First-principles data

formula; symmetry; system; theory; remark; result; experiment
HfTiO₄; Pmc2₁, no. 26; N-for-O substitution (next to 2 Ti), 12.5% N; PBEsol; -; "theoretical widest gap near the Fermi level 1.390 eV; theoretical gap between filled and empty levels 0.000 eV"; HfTiO4 (orthorhombic, Pbcn): optical gap = 3.42 eV (film, annealed, indirect allowed transition, XPS Hf:Ti 0.38:0.62, optical absorption)
Pt2SSe2Te; P3m1; -; PBE+D3(BJ); -; bulk modulus 75 GPa; -
tetragonal YOF; -; -; r2SCAN; -; volume 13.3 Å³/atom; YOF (R-3m): volume = 13.10 Å³/atom (diffraction)
SnGeSi₃; R3m, no. 160; Al-for-Si substitution (site 2 of 6), 1 in 18; r²SCAN+SOC; doubtful; density of states within about 0.4 eV of the Fermi level 0.097 states/eV per atom; -
CaFCl; P6₃/mmc, no. 194; (112̄0) slab, 5.9 Å film; PBE; -; theoretical band gap 4.82 eV; -
Cu₂GaScO₄; P3̄m1, no. 164; neutral Cu on the Sc site, 32-atom cell; PBEsol; doubtful; "net spin moment of the cell 1.999 μB; largest spin moment on one atom 0.733 μB"; -
LiAlH₄; P4̄3m, no. 215; Co-for-Al substitution, 1 in 8; PBEsol; -; "lattice constant a 4.006 Å; mean distance from the doped site to its 4 nearest neighbours 1.541 Å; change in volume per atom -1.563 %"; -
GaAlAs2; Cm; neutral As vacancy (site 1 of 8), 32-atom cell; PBEsol; -; "mean outward shift of the defect site's first shell of neighbours -0.186 Å; largest shift of a host atom 0.553 Å"; -
Cd₂ZnSTe₂; Cm, no. 8; -; LDA; doubtful: it includes the strain energy of another functional's geometry; formation energy -0.43 eV/atom; -
TiW₄; C2/m, no. 12; (100) slab, 6.4 Å film; PBE; doubtful: it includes the strain energy of another functional's geometry; surface energy 3.53 J/m2; -
Mg₆SiGe₂; Immm, no. 71; -; PBE+D3(BJ); -; "shear modulus (Hill average) 49.57 GPa; Young's modulus (Hill average) 116.9 GPa; Poisson's ratio (Hill average) 0.179; longitudinal speed of sound in a polycrystal 6.750 km/s; transverse speed of sound in a polycrystal 4.222 km/s; elastic Debye temperature 500.4 K"; -
GeSb; Fm3̄m, no. 225; (001) slab, 14.3 Å film; MS2; -; density of states within about 0.2 eV of the Fermi level 0.443 states/eV per atom; -